Simulation summary

WRhPtNi in I-4m2, neutral antisite Ni on the W sublattice, 32-site supercell | LDA | density of states within about 0.4 eV of the Fermi level: 0.888 states/eV per atom
TaB2 in P-3m1, Rh dopant on a Ta site, 1 out of 18 | PBEsol | substitution energy: 1.76 eV
Mn5Si3-type Nb5Si3, Sc dopant on a Nb site (8-fold site), 1 out of 20 | r²SCAN | substitution energy: 0.40 eV
Ru4CoNi2 in Fmm2 | PET-OMat-S (machine-learned potential) | volume: 12.5 Å³ per atom
NbPt2 in I4/mmm, (110) surface, 9.6 Å film | r²SCAN | mean distance to the nearest neighbour: 2.691 Å | distance between the film's outermost nuclei: 7.077 Å | shortest distance between two atoms: 2.678 Å
TaWMo2Ge4Si4 in Imm2 | HSE06 | formation energy: -0.26 eV per atom
W2P3 in C2/m, (100) slab, 10.4 Å thick film | HSE12s | work function: 5.58 eV
C54 RuAl2 | GW (G₀W₀@r2SCAN) | calculated widest gap near the Fermi level: 0.967 eV | calculated gap between filled and empty levels: 0.967 eV; vs measured: band gap = 0.3 eV (polycrystal, 95% dense, Arrhenius fit of resistivity above 500 K)
CsBr in P63/mmc | HSE12 | calculated smallest direct gap: 5.440 eV; vs measured: CsBr (Pm-3m): band gap = 7.3 eV
YSi2 in P6/mmm | rVV10 | density of states within about 0.4 eV of the Fermi level: 0.530 states/eV per atom
hexagonal La2O2S, (11-20) slab, 4.0 Å thick film | r²SCAN | ionization energy: 4.76 eV
Ta2Pt9Al in P4/mmm, Ti dopant on a Ta site, 1 out of 4 | HSE06 | substitution energy: -1.35 eV